Computed values

At the MS-PBEl level, the (010) ordered Mg0.75Zn0.25O surface [Cm, #8] (8.2 Å film) shows an electron affinity (EA) of 2.52 eV.

At the BEEF-vdW level, a nanosheet of VSnPt2Se8 [C2/m, #12] (2 layers) shows an electron affinity (EA) of 5.29 eV.

According to MS0, a (010) thin film of dicopper tin trisulfide (Cu2SnS3) (about 11 Å thick (on the ordered crystal's own axes)) has an electron affinity (EA) of 4.57 eV.

At the LDA level, the (110) ordered Sn0.2Ge0.4Si0.4 surface [C2/m, #12] (8.0 Å film, hydrogen-capped) shows an electron affinity (EA) of 3.46 eV.

At the HISS+SOC level, the (11-20) surface of CdZn4Se4Te [R3m] (6.1 Å film) shows an electron affinity (EA) of 3.40 eV.

At the revTPSS level, the (101) CaSnS2 surface [P4/nmm, #129] (7.6 Å film) shows an electron affinity (EA) of 3.88 eV.

At the r2SCAN+D3(BJ)-ATM level, the (100) ordered In0.6Al0.4Sb surface [Imm2, #44] (9.0 Å film) shows an electron affinity (EA) of 3.90 eV.

According to PBEsol, the (010) surface of Rb2CuVS4 [Fddd] (16.6 Å film) has an electron affinity (EA) of 3.77 eV.

At the PBEsol+D3 level, a nanosheet of tin monoarsenide (SnAs) [R3m, #160] (2 layers) shows an electron affinity (EA) of 4.41 eV.

According to HSE06@PBE, a nanosheet of berndtite (tin(IV) sulfide) [P-3m1, #164] (5 layers) has an electron affinity (EA) of 4.95 eV. Experiment gives SnS2 (P-3m1) an electron affinity of 4.16 eV (single crystal, 300 K, slight surface contamination, possible band bending, XPS and IPES).

At the r²SCAN level, the (010) surface of ZrCuGaSe3 [Cmcm] (13.4 Å film) shows an electron affinity (EA) of 4.10 eV.

According to r2SCAN+rVV10+SOC, the (110) surface of CdZnS2 [Pmn21] (13.7 Å film) has an electron affinity (EA) of 4.05 eV.

According to r²SCAN, the (11-20) MgCd2Sn2Se5 surface [R3m, #160] (8.1 Å film) has an electron affinity (EA) of 4.09 eV.

According to HSE03, the (110) surface of GaVO4 [Cmcm] (4.6 Å film) has an electron affinity (EA) of 5.59 eV.

At the HSE06 level, the (010) MgSn2Sb2 surface [Cmc2_1, #36] (8.6 Å film) (remark: doubtful: this k-mesh is coarse for a metal) shows an electron affinity (EA) of 4.27 eV.

At the HSE03 level, the (010) Ga2AlAsTe3 surface [Cm, #8] (10.2 Å film) shows an electron affinity (EA) of 4.06 eV.

According to LDA, a (110) thin film of SrCaMgP2 (about 8 Å thick (on the ordered crystal's own axes), with Hg for the outermost Ca) has an electron affinity (EA) of 3.32 eV.

At the PBEsol level, the (010) surface of HgZn4S3Te2 [Cm] (4.1 Å film) shows an electron affinity (EA) of 3.38 eV.

At the HSE06 level, the (010) Ga2V2O7 surface [C2/m, #12] (4.3 Å film) shows an electron affinity (EA) of 3.90 eV.

At the PBEsol+D4 level, the (11-20) ordered MgSe0.5Te0.5 surface [R-3m, #166] (12.1 Å film) shows an electron affinity (EA) of 3.93 eV.

According to HSE06, the (001) surface of SiSn [P4322] (7.4 Å film, hydrogen-capped) has an electron affinity (EA) of 3.40 eV.

At the rev-vdW-DF2 level, a nanosheet of epsilon-indium(II) selenide (1 layer) shows an electron affinity (EA) of 4.69 eV. When InSe (layered, R3m) is measured, the electron affinity is 4.45 eV (few layers).

According to HSE06, a neutral missing oxygen atom (VO) (next to 1 Cr and 2 Pd) in a sheet of CrPd2O6 (27-atom cell) has an electron affinity (EA) of 7.02 eV.

At the HSE12 level, the (11-20) ordered Cd0.75Zn0.25S0.25Te0.75 surface [R3m, #160] (11.0 Å film) shows an electron affinity (EA) of 3.65 eV.

At the HSE06 level, the (001) BaIrGe surface [P2_13, #198] (6.7 Å film) (remark: doubtful) shows an electron affinity (EA) of 2.61 eV.

At the LDA level, the (11-20) NaBeP surface [P-6m2, #187] (3.7 Å film) shows an electron affinity (EA) of 2.39 eV.

At the TASK level, the (001) BaMgS2 surface [Pnma, #62] (20.7 Å film) shows an electron affinity (EA) of 2.38 eV.

According to HSE06, the (110) half-Heusler GdPdBi surface (4.7 Å film) has an electron affinity (EA) of 3.07 eV.

At the HISS+SOC level, the (010) surface of Ga5AlP4As2 [Cm] (17.5 Å film) shows an electron affinity (EA) of 4.05 eV.

At the HSE06 level, a sheet of WMoS2Te2 [Pm] (2 layers) (remark: doubtful) shows an electron affinity (EA) of 5.04 eV.

At the HSE06 level, the (11-20) Al2B2P3Sb surface [R3m, #160] (3.7 Å film) shows an electron affinity (EA) of 4.08 eV.

At the AM05 level, the (11-20) ordered Mg0.25Hg0.5Zn0.25S surface [R3m, #160] (6.0 Å film) shows an electron affinity (EA) of 3.74 eV.